PBEsol+D3 gives RbSrSb [P63/mmc, #194] an E_f of -0.8 eV/atom.
r²SCAN+D3(BJ) gives dehydroxylated pyrophyllite (Al2Si4O11) [P-1, #2] an E_f of -3.1 eV/atom.
vdW-DF2 gives Ni2CoCuIn2 [P3m1, #156] a magnetic moment of 0.1 μB per atom.
SevenNet-0 (machine-learned potential) gives Ta3B4 [Immm] a mean atomic volume of 10 Å³/atom. Experimentally, Ta3B4 (Immm) has a volume of 10.30 Å³/atom (diffraction).
GGA-PBEsol gives Sr2CuGaO3S [P4/nmm, #129] (under +3.6% shear between [001] and [110]) a hole conductivity effective mass (directional harmonic mean) of 0.859 m_e, an E_strain of 3.459 meV atom⁻¹ and a shear stress of 2.141 GPa.
r²SCAN predicts that ScGa2Al4P7 [Imm2, #44] has an E_f of -0.7 eV/atom.
DFT-LDA predicts that Ti2InN [R3m] (-4.5% biaxial strain in the (11-20) plane) has a near-Fermi-level density of states (DOS, window half-width ≈ 0.2 eV) of 0.516 states/eV per atom and an avg. Fermi velocity v_F of 2.830 10⁵ m/s.
LAK gives higher manganese silicide Mn4Si7 (-0.8% strain applied along the [001] axis) an electron effective mass of 1.82 m_e.
GGA-PBEsol gives B1 plutonium antimonide a near-Fermi-level density of states (DOS, window half-width ≈ 0.2 eV) of 4.118 states/eV per atom, an avg. Fermi velocity v_F of 0.687 10⁵ m/s, a spin polarisation in the vicinity of the Fermi level of 97.57 %, a Voigt–Reuss–Hill shear modulus of 33.83 GPa, a Hill Young's modulus E_H of 86.56 GPa and an elastic stiffness constant C11 of 187.6 GPa.
HSE predicts that Ag8In2SnPbSb4 [Cmmm, #65] has a computed band gap of 0.0 eV.
HSE gives SrMoWS6 [C2/m, #12] a computed band gap of 1.1 eV.
vdW-DF2 predicts that Ag2SnGeTe4 [Fmm2] has a computed band gap of 0.0 eV.
r²SCAN+rVV10 predicts that ScCr2B6 [P6/mmm] has a near-Fermi-level density of states (DOS, window half-width ≈ 0.4 eV) of 0.366 states/eV per atom, a spin polarisation in the vicinity of the Fermi level of 53.96 % and a largest local magnetic moment (spin contribution) of 2.104 μ_B.
GGA-PBEsol gives BaGa2B2Se7 [R32, #155] a frequency of the lowest Γ-point optical mode (negative values denote imaginary frequencies) of -115.5 cm^-1.
RPA@r²SCAN predicts that LiHfIrGe [F-43m, #216] (remark: doubtful: it includes the strain energy of another functional's geometry) has an E_f of -0.8 eV/atom.
MACE-MPA-0 (machine-learned potential) gives FeAlSi [C2/m, #12] a mean atomic volume of 14 Å³/atom.